chalcopyrite CuGaTe2 [I-42d] by PET-OMAD-S (machine-learned potential) (remark: without LO-TO splitting) -> highest-frequency Γ mode without LO–TO splitting 201 1/cm
AlB2-type titanium diboride, at a pressure of 5 GPa by PET-OMAD-S (machine-learned potential) (remark: without LO-TO splitting) -> highest-frequency Γ mode without LO–TO splitting 908 1/cm
Ta2NbN3 [P-6] by r²SCAN (remark: without LO-TO splitting) -> highest-frequency Γ mode without LO–TO splitting 682 1/cm
ScInAl2N4 [P4mm] by SevenNet-l3i5+D3(BJ) (machine-learned potential) (remark: without LO-TO splitting) -> highest-frequency Γ mode without LO–TO splitting 795 1/cm
layered LiRhO2 by GGA-PBEsol (remark: without LO-TO splitting) -> highest-frequency Γ mode without LO–TO splitting 506 1/cm
rock-salt ZnO [Fm-3m], at 6 GPa by GGA-PBEsol (remark: without LO-TO splitting) -> highest-frequency Γ mode without LO–TO splitting 267 1/cm [observed: ZnO (P63mc): highest zone-centre phonon 552 cm⁻¹ (the silent B1 mode, at 10 K, by inelastic neutron scattering, on a single crystal)]
BeHgS2 [R3m] by LAK (remark: without LO-TO splitting) -> highest-frequency Γ mode without LO–TO splitting 599 1/cm
B1 calcium monosulfide, at a pressure of 3 GPa by GGA-PBE (remark: without LO-TO splitting) -> highest-frequency Γ mode without LO–TO splitting 239 1/cm [observed: CaS (Fm-3m) at ambient pressure: highest zone-centre phonon 229 cm⁻¹ (single crystal, infrared reflection)]